{"compound": "MgTe", "space_group": "F-43m", "system": "-0.5% biaxial strain in the (110) plane", "method": "BLYP", "atomic volume [Å³/atom]": 35.9, "experiment": "unstrained MgTe (P63mc): volume 32.42 Å³/atom (diffraction)"}
{"compound": "monoclinic BiSr2SbO6", "space_group": "C2/m", "method": "LAK", "atomic volume [Å³/atom]": 15.1}
{"compound": "ε-Ti2N", "system": "(100) plane strained biaxially by +2.4%", "method": "SG4", "atomic volume [Å³/atom]": 12.4, "experiment": "unstrained Ti2N (P42/mnm): volume 12.37 Å³/atom (diffraction)"}
{"compound": "trigonal ZrSrSO6", "space_group": "P312", "method": "HSE06", "computed E_gap [eV]": 4.09}
{"compound": "trigonal W6Hf7O30", "space_group": "P3", "method": "r2SCAN", "remark": "doubtful: two programs disagree under PBEsol", "ΔH_f [eV atom⁻¹]": -2.89}
{"compound": "tetragonal NiCo4RuTi4", "space_group": "P4/mmm", "system": "(001) plane strained biaxially by -0.75%", "method": "PBEsol", "atomic volume [Å³/atom]": 12.3}
{"compound": "monoclinic AlGa4In3P8", "space_group": "Pm", "method": "r2SCAN", "median ħω of optical transitions [eV]": 4.674}
{"compound": "cubic AuMn4Tb", "space_group": "F-43m", "method": "PBEsol+DMFT", "remark": "not the ground state", "largest long-lived d-shell local moment in the paramagnetic state [Bohr magnetons]": 2.369, "maximum equal-time d-shell moment [Bohr magnetons]": 2.915}